Zr3Hf3Y4O18 in Cm by r2SCAN+rVV10 (remark: doubtful: it includes the strain energy of another functional's geometry) → formation energy -3.76 eV/atom
CsUTiTe5 in Pmma, +1.6% biaxial strain in the (001) plane by r²SCAN (remark: doubtful) → energy relative to the unstrained cell 2.637 meV/atom
Cd3SnSSe3 in I4mm by MACE-MPA-0 (machine-learned potential) → bulk modulus 55 GPa
InFeMn6O2 in Fm-3m by HSE (remark: doubtful: it includes the strain energy of another functional's geometry) → formation energy -0.40 eV/atom
NaLi2LaBi2 in P-3m1 by optB86b-vdW → volume 25.7 Å³/atom
Pb3Cl4Br2 in P-3m1 by r2SCAN+rVV10 → density 5.731 g/cm³, mean distance to the nearest neighbour 3.004 Å, lattice constant a 4.979 Å, lattice constant c 12.46 Å, mean distance from the Pb site to its 6 nearest neighbours 3.040 Å
In6ScY in P4/mmm by PET-MAD-S 1.6 (machine-learned potential) → lowest optical phonon at the zone centre (negative if imaginary) 62.82 cm⁻¹
Al5NbTi2 in I4/mmm, +6.75% shear, axes [100] and [001] by GGA-PBEsol → calculated band gap 0.00 eV
Hf8Mo in I4/mmm by GGA-PBEsol → density of states within about 0.2 eV of the Fermi level 1.502 states/eV per atom
GeP4S7 in P-3m1 by DFT-LDA → formation energy -0.16 eV/atom
MgGa2Te4 in I422 by BEEF-vdW → reflectance at 589 nm 42.58 %, refractive index at 589 nm 4.161, extinction coefficient at 589 nm 1.533, refractive index at 193 nm 1.205, extinction coefficient at 193 nm 2.198
Pb2Cd2KRb3 in Pm by GGA-PBEsol → lowest optical phonon at the zone centre (negative if imaginary) 34.94 cm⁻¹
TiCu2MgSe4 in I-4 by MACE-MPA-0 (machine-learned potential) → bulk modulus 53 GPa
SnV2BaO6 in P4/mmm by r²SCAN → formation energy -2.49 eV/atom
BaPbAl4S8 in P422, +1.5% biaxial strain in the (100) plane by HSE → volume 24.9 Å³/atom
Ga2Al3P5 in Cm, +1.5% uniaxial strain along [100], other dimensions held by MACE-MPA-0+D3(BJ) (machine-learned potential) → energy relative to the unstrained cell 2.389 meV/atom, uniaxial stress, positive in tension 2.503 GPa
Pb2HfNbSe6 in P4/mmm by MACE-MPA-0 (machine-learned potential) → volume 27.0 Å³/atom
Sn2NiCu2Ag3 in R3m by PET-OMat-S (machine-learned potential) → volume 16.7 Å³/atom
In2VZr3C2 in P3m1 by r2SCAN+rVV10 → formation energy -0.72 eV/atom
IrSeSO8 in Cm by r2SCAN0 → largest spin moment on one atom 0.630 μB
WSi2 in Pnma by DFT-LDA → formation energy -0.42 eV/atom; vs experiment: WSi2 (I4/mmm): formation enthalpy = -92.885 kJ/mol
Sn2S3Se in C2/m, +2% biaxial strain in the (001) plane by CHGNet 0.3.0+D3(BJ) (machine-learned potential) → energy relative to the unstrained cell 2.441 meV/atom, mean in-plane stress, positive in tension 0.787 GPa
Pd by GGA-PBEsol → elastic constant C44 78.93 GPa, Poisson's ratio (Hill average) 0.379, longitudinal speed of sound in a polycrystal 4.814 km/s, transverse speed of sound in a polycrystal 2.127 km/s, elastic Debye temperature 292.5 K; vs experiment: C44 = 72 GPa (cubic, single crystal, 298 K, adiabatic), Poisson's ratio = 0.39 (polycrystal, 295 K), longitudinal speed of sound = 4.68 km/s, transverse speed of sound = 1.958 km/s (298 K, quasi-isotropic), Debye temperature = 274 K (bulk value)
TiHf2Se3Te3 in P3m1 by r2SCAN+rVV10 → volume 27.0 Å³/atom
GaTlSSe in P3m1 by r2SCAN+D3(BJ) → lowest optical phonon at the zone centre (negative if imaginary) 46.83 cm⁻¹
tetragonal MoBaO4, +3% strain along [100], no Poisson relaxation by PET-MAD-S 1.6 (machine-learned potential) → energy relative to the unstrained cell 4.233 meV/atom, uniaxial stress, positive in tension 2.647 GPa
ScNaCs2Cl6 double perovskite, keeping the Cs2NaTbCl6 lattice by PBEsol+U+D3(BJ) → bulk modulus 16 GPa
NbInS3 in P2_1/m by HSE06+D3(BJ) → calculated band gap 0.00 eV
HfIrCu in Cmcm by r²SCAN → volume 16.1 Å³/atom
La8AsP3Sb4 in I4/mmm, on the lattice of Y8AsP3Sb4 by HSE → density of states within about 0.4 eV of the Fermi level 0.110 states/eV per atom
RbLiGeF6 in P312 by WC → calculated smallest direct gap 6.240 eV
Ti3ZrNb2GeSi2 in Amm2 by HSE (remark: doubtful: it includes the strain energy of another functional's geometry) → formation energy -0.79 eV/atom